Calculated properties

Q: What does SCAN+rVV10 give for skippenite (Bi2Se2Te) in R-3m ((0001) in-plane biaxial strain of +1.5%, no out-of-plane cell relaxation)?
A: The energy relative to the unstrained cell is 4.012 meV/atom and the mean in-plane stress, positive in tension is 1.450 GPa.

Q: What does DFT (r2SCAN) give for zirconium tungsten oxide (Zr3WO8) in P1 (remark: doubtful: the cell and its end members may not have kept one structure)?
A: The energy of mixing from ZrO2 and WO2 in the P21/c structure is 76.05 meV/atom.

Q: What does DFT (r2SCAN) give for PdCdAu2 intermetallic in F222?
A: The density of states within about 0.4 eV of the Fermi level is 0.257 states/eV per atom, the highest zone-centre vibration of the computed cell is 164.5 cm⁻¹ and the energy of mixing from PdAu3 and PdCd3 in the I4/mmm structure is -132.6 meV/atom.

Q: What does DFT (r2SCAN) give for rhenium diboride (ReB2) in R-3m (under biaxial strain of -0.8% in the (10-10) plane)?
A: The lattice constant a is 2.970 Å, the lattice constant c is 20.82 Å, the density is 13.11 g/cm³, the mean distance to the nearest neighbour is 1.905 Å, the shortest distance from Re to its first shell of neighbours is 2.156 Å and the longest distance from Re to its first shell of neighbours is 2.470 Å.
As measured, unstrained ReB2 (P63/mmc) has a density of 12.669 g/cm³ (X-ray).

Task: estimate the DFT (r2SCAN) result for Li2AcAlTe2SeS in Cm.
Answer: density 5.082 g/cm³, mean distance to the nearest neighbour 2.558 Å, lattice constant a 8.121 Å, lattice constant b 10.66 Å, lattice constant c 6.271 Å and β of the conventional cell 130.2 °

Q: What does hybrid DFT (HSE06) give for nickel antimonide (Ni3Sb) in Pm-3m?
A: The density of states within about 0.4 eV of the Fermi level is 0.518 states/eV per atom.

Task: estimate the hybrid DFT (HSE06) result for Ti4IrAg intermetallic in P4/mmm (at a pressure of 2 GPa).
Answer: calculated band gap 0.00 eV

Q: What does HSE12s+SOC give for lithium tin iodide (LiSn2I5) in C2 (+2% [100] uniaxial strain)?
A: The calculated band gap is 1.57 eV.

Q: What does SevenNet-0 (machine-learned potential) give for Sc2IrSn in P4/mmm?
A: The shear modulus (Hill average) is 20.18 GPa, the Young's modulus (Hill average) is 56.38 GPa, the elastic constant C11 is 144.8 GPa, the elastic constant C12 is 59.99 GPa, the elastic constant C13 is 72.99 GPa and the elastic constant C33 is 119.8 GPa.

Q: What does DFT (r2SCAN) give for Ga2Al2N3Sb in Cmm2?
A: The density of states within about 0.2 eV of the Fermi level is 0.288 states/eV per atom.

Task: estimate the DFT (r2SCAN) result for tetragonal SiS2 in I-42d (+1.6% biaxial strain in the (001) plane, other dimensions held).
Answer: energy relative to the unstrained cell 1.734 meV/atom and mean in-plane stress, positive in tension 0.860 GPa

Q: What does GAM give for YAlO3 in P3m1?
A: The hole mass (harmonic mean over directions) is 1.533 m_e, the shear modulus (Hill average) is 38.31 GPa, the Young's modulus (Hill average) is 93.92 GPa, the elastic constant C11 is 240.8 GPa and the elastic constant C12 is 80.50 GPa.

Task: estimate the HSE12 result for β-lithium aluminide in Fd-3m (under biaxial strain of +0.75% in the (110) plane) (remark: doubtful: the k-mesh, or the interpolation on it, may be too coarse).
Answer: density of states within about 0.2 eV of the Fermi level 0.103 states/eV per atom

Task: estimate the DFT (r2SCAN) result for Al2Se2Te in Immm.
Answer: calculated band gap 0.23 eV

Q: What does PBEsol+D3 give for GaAl2PAs2 in P3m1 (+2.4% biaxial strain in the (0001) plane)?
A: The volume is 22.6 Å³/atom.

Task: estimate the WC result for Pb5C4Ge in Cm (remark: doubtful: it includes the strain energy of another functional's geometry).
Answer: formation energy 1.27 eV/atom

Q: What does DFT (PBEsol) give for WPd3 intermetallic in I4/mmm (at a pressure of 10 GPa)?
A: The lowest optical phonon at the zone centre (negative if imaginary) is 138.5 cm⁻¹.

Task: estimate the MN15 result for GaAlN2 in P3m1 (remark: doubtful: it includes the strain energy of another functional's geometry).
Answer: energy relative to the P-4m2 structure -8.36 meV/atom

Q: What does SCAN give for Nb3TaC2N2 in P-6m2 (remark: doubtful: it includes the strain energy of another functional's geometry)?
A: The formation energy is -0.94 eV/atom.

Task: estimate the SevenNet-l3i5 (machine-learned potential) result for TaZrO4F in P2221.
Answer: formation energy -3.12 eV/atom

Q: What does DFT (PBEsol) give for ScB2C2 in I4/mcm?
A: The formation energy is -0.41 eV/atom.

Q: What does DFT (r2SCAN) give for calcium zinc oxide (Ca3ZnO4) in Cmmm?
A: The formation energy is -2.76 eV/atom.

Q: What does hybrid DFT (HSE06) give for cadmium zinc lead oxide (CdZn3Pb2O8) in R-3m?
A: The calculated smallest direct gap is 0.703 eV.

Q: What does DFT (PBEsol) give for IrPtAl4 intermetallic in C2/m?
A: The phonon-limited resistivity at 300 K is 42.6 μΩ cm.

Task: estimate the HSE06+BSE result for lithium iron titanium oxide (LiFeTi2O6) in R3 (remark: not the ground state).
Answer: binding energy of the lowest direct exciton 0.632 eV, energy of the lowest bright exciton 3.821 eV and refractive index at 589 nm with excitons 2.351

Q: What does DFT (PBEsol) give for MgTa3B8 in P6/mmm?
A: The volume is 9.2 Å³/atom.

Q: What does DFT (PBEsol) give for A15 IrNb3 (under biaxial strain of +1% in the (001) plane)?
A: The volume is 16.9 Å³/atom.
In experiments on unstrained IrNb3 (Pm-3n), the volume is 16.92 Å³/atom (diffraction).

Q: What does hybrid DFT (HSE06) give for TiAg4Te3S in Cm?
A: The lowest optical phonon at the zone centre (negative if imaginary) is 24.04 cm⁻¹.

Q: What does rev-vdW-DF2 give for Ba10InGa in I4/mmm?
A: The formation energy is -0.16 eV/atom.

Q: What does mBEEF give for SrSiAs2 in I-42d?
A: The formation energy is -0.72 eV/atom.

Q: What does r²SCAN+D3(BJ) give for Sn2TeS6 in P-31m?
A: The mean electron effective mass is 0.58 m_e.

Task: estimate the DFT (PBEsol) result for AgAsSnS4 in Imma (remark: doubtful: the gap is so narrow that the bands may be inverted).
Answer: mean electron effective mass 0.45 m_e